DFT results

formula & symmetry & system & functional & result & experiment \\
\hline
LaZrSbO6 & P312 & - & vdW-DF-C09 & calculated smallest valence-to-conduction band gap at the same k-point 2.854 eV & - \\
Br$_3$Cd$_3$Sb & #221 & - & LDA & 589 nm reflectivity 30.38 %; real refractive index (589 nm) 2.850; k (589 nm) 1.246; real refractive index (193 nm) 1.418; k (193 nm) 1.127 & - \\
CoFeLa$_2$Si$_4$ & #38 & - & PET-OMat-S (machine-learned potential) & bulk modulus 101 GPa & - \\
NO$_2$SrTa & #26 & +2% uniaxial strain along [010] & LC-ωPBE & calculated smallest valence-to-conduction band gap at the same k-point 7.508 eV; median ħω of optical transitions 13.93 eV & unstrained NO2SrTa (alloy, I4/mcm): band gap 2.11 eV \\
Ge$_4$Se$_3$SnTe$_2$ & #107 & - & MACE-MPA-0 (machine-learned potential) & mean atomic volume 26.1 Å^3/atom & - \\
Hf2VIn & P4/mmm & +1% biaxial strain in the (001) plane & LDA & density of electronic states g(E) within roughly 0.2 eV on either side of the Fermi level 1.133 states/eV per atom; average Fermi velocity 2.653 10⁵ m/s & - \\
CdHg$_3$STe$_3$ & #25 & - & PBEsol & G$_{VRH}$ 14.45 GPa; isotropic Young's modulus in the Voigt–Reuss–Hill (VRH) scheme 39.16 GPa; Poisson's ratio (Hill) 0.356; longitudinal acoustic velocity (polycrystalline average) 2.963 km/s; speed of sound (shear waves, polycrystal) 1.403 km/s; Debye temperature from elastic wave velocities 148.1 K & - \\
MnO$_4$Sn & #14 & - & HSE06 & calculated smallest valence-to-conduction band gap at the same k-point 2.757 eV; highest spin moment of any atom 2.952 Bohr magnetons & - \\